Simulation summary

As measured, CO2 (alpha-CO2 (cubic), Pa-3) has a highest zone-centre phonon of 2344 cm⁻¹ (film, 65 K, infrared transmission spectroscopy). At the MACE-MPA-0+D3(BJ) (machine-learned potential) level, CO2-III in Cmce (at 6 GPa) (remark: without LO-TO splitting) shows a highest-frequency Γ mode without LO–TO splitting of 2387 cm-1.
At the DFT (LDA) level, SeOI2 in Pmmn shows a conduction-band effective mass of 0.26 m0.
At the rev-vdW-DF2 level, Y2AuIr in Fm-3m shows a calculated VBM–CBM gap of 0.00 eV.
At the DFT-r2SCAN level, KBe2BO3F2 in R32 (remark: doubtful) shows a reciprocal of the direction-averaged inverse hole effective mass of 2.597 m0.
According to WC, Cd3Se2Te in P2/m has a density of states within about 0.4 eV of the Fermi energy of 0.325 states/eV per atom.
According to DFT-HSE06, Cs2Na2HfS4 in C222 has a formation energy of -1.46 eV/atom.
Experimentally, C7H9N (Fdd2) at ambient pressure has a volume of 9.48 Å³/atom (120 K, diffraction). According to HSE06+D3, C7H9N in Fdd2 (at 2 GPa) has an average volume per atom of 8.0 Å³ per atom.
According to DFT-PBEsol, Mg5Y3 in I4/mmm has a density of states within about 0.2 eV of the Fermi energy of 0.822 states/eV per atom.
At the BLYP level, Ge3Si4C3 in R3m shows a calculated VBM–CBM gap of 0.00 eV.
According to SevenNet-0 (machine-learned potential), Co4PtCu in Pmm2 has a bulk modulus B of 195 GPa.
According to AM05, MnPd2Pt9 in P4/mmm (on the lattice of MnCo2Pt9) has a density of states within about 0.4 eV of the Fermi energy of 1.258 states/eV per atom, a spin polarization near the Fermi level of 12.02 % and a maximum site-projected spin moment of 3.612 μ_B.
At the DFT (LDA) level, Sn4Pb2S3Te3 in P2/m shows a calculated VBM–CBM gap of 0.00 eV.